First-principles data

r2SCAN predicts that Yb2PdGe6 (Amm2) has a D_calc of 8.17 g cm⁻³, a formation energy with respect to competing phases of 94 meV per atom, an E_coh per atom of 3.93 eV/atom and an electronic DOS g(E_F) of 0.63 per eV per atom. HSE06 predicts that Na4CuF6 (P-1) has a calculated band gap E_g of 4.92 eV. r²SCAN+rVV10 gives NaMg2PCl2 (R-3m) a net magnetic moment μ of 0.00 μ_B/atom. PBE gives Ag2CaO4 (I41/a) a net magnetic moment μ of 0.00 μ_B/atom. HSE06 predicts that AgHgAsS3 (Cc) has a calculated direct band gap of 2.16 eV. Experimentally, AgHgAsS3 (Cc) has a band gap of 1.9 eV (powder). r²SCAN+rVV10 predicts that RbLi2AuSi4 (Pmmn) has a D_calc of 3.80 g cm⁻³ and an E_coh per atom of 3.53 eV/atom. r²SCAN+U predicts that K2Ra2V3F12 (P3m1) has a formation energy per atom of -3.35 eV/atom. r²SCAN+U gives KV2F5 (Imm2) an average volume per atom of 17.7 Å^3/atom.